Calculated properties

crystal, symmetry, experimental value, method, remark, volume [Å³/atom]
Al1 Au2 Hf1, Fm-3m, -, HSEsol, -, 17.4
W10O29, P2/m, volume 13.67 Å³/atom (diffraction), PBE+U, -, 14.3
C15 LuRh2, -, volume 16.99 Å³/atom (diffraction), vdW-DF-cx, -, 16.8
chalcopyrite silver indium ditelluride, -, volume 33.02 Å³/atom (diffraction), vdW-DF2, -, 38.6
B11 TiAu, P4/nmm, TiAu (Pm-3m): volume 17.23 Å³/atom (diffraction), HSEsol, -, 16.3
FeB-type HfSi, Pnma, volume 16.97 Å³/atom (diffraction), rVV10, -, 17.3
ZrIrSn, P-62c, ZrIrSn (P-62m): volume 18.88 Å³/atom (diffraction), PBE+D3, -, 18.9
In4(P2S6)3, P21/c, volume 22.39 Å³/atom (diffraction), HSE06+D3, -, 21.4
cubic trizirconium tetranitride, -, volume 10.94 Å³/atom (diffraction), rVV10, -, 11.5
Mn3 S12 Sb4 Sm2, C2/m, "volume 22.05 Å³/atom (293 K, diffraction)", r2SCAN meta-GGA, -, 22.1
B2 caesium auride, -, volume 38.71 Å³/atom (diffraction), HSE06 hybrid DFT, -, 42.1
cotunnite-type calcium dihydride, Pnma, "volume 12.25 Å³/atom (150 K, diffraction)", PBE0, -, 11.8
Ag1 K2 S4 V1, Fddd, volume 26.18 Å³/atom (diffraction), vdW-DF2, -, 27.9
zircon-type scandium(III) phosphate, I4_1/amd, volume 10.50 Å³/atom (diffraction), revTPSS, -, 10.6
double perovskite barium nickel tungstate, -, volume 13.11 Å³/atom (diffraction), BEEF-vdW, -, 13.6
orthorhombic lanthanum iron oxide, -, "volume 12.14 Å³/atom (275 K, diffraction)", HSE06 hybrid DFT, -, 12.1
orthoferrite YbFeO3, Pnma, volume 11.01 Å³/atom (diffraction), BLYP, -, 11.6
VCo3, P63/mmc, VCo3 (P6/mmm): volume 11.21 Å³/atom (diffraction), r2SCAN0, -, 12.8
EuIG, Ia-3d, volume 12.20 Å³/atom (diffraction), B3LYP, -, 12.5
holmium vanadate, I4_1/amd, volume 12.98 Å³/atom (diffraction), revPBE, -, 13.7
thallous chloride, Pm-3m, volume 29.68 Å³/atom (diffraction), rVV10, -, 28.4
AuCu3-type uranium trialuminide, -, volume 19.23 Å³/atom (diffraction), vdW-DF-cx, -, 19.1
B2 cobalt monoaluminide, Pm-3m, -, PBE+D3, -, 11.2
Ba2 Bi1 Fe1 S5, Pnma, "volume 26.52 Å³/atom (293 K, diffraction)", B3LYP, -, 29.1
orpiment (diarsenic trisulfide), P2_1/c, volume 23.38 Å³/atom (diffraction), AM05, it relaxed far from the starting structure, 39.6
C15 LaPt2, Fd-3m, volume 19.58 Å³/atom (diffraction), rVV10, -, 20.9
rhombohedral caesium germanium chloride, -, -, r2SCANh, -, 32.7
Ce2O3, P-3m1, Ce2O3 (P321): volume 15.80 Å³/atom (diffraction), PBE0, -, 15.8
yttrium tritelluride, Cmcm, -, HSE06+D3, -, 27.8
orthorhombic LaGaO3, Pnma, volume 11.74 Å³/atom (diffraction), vdW-DF2, -, 13.0
Sc5 Si3, P6_3/mcm, -, BLYP, -, 20.3
PbHfO3, Pbam, volume 13.97 Å³/atom (diffraction), r2SCAN meta-GGA, -, 14.1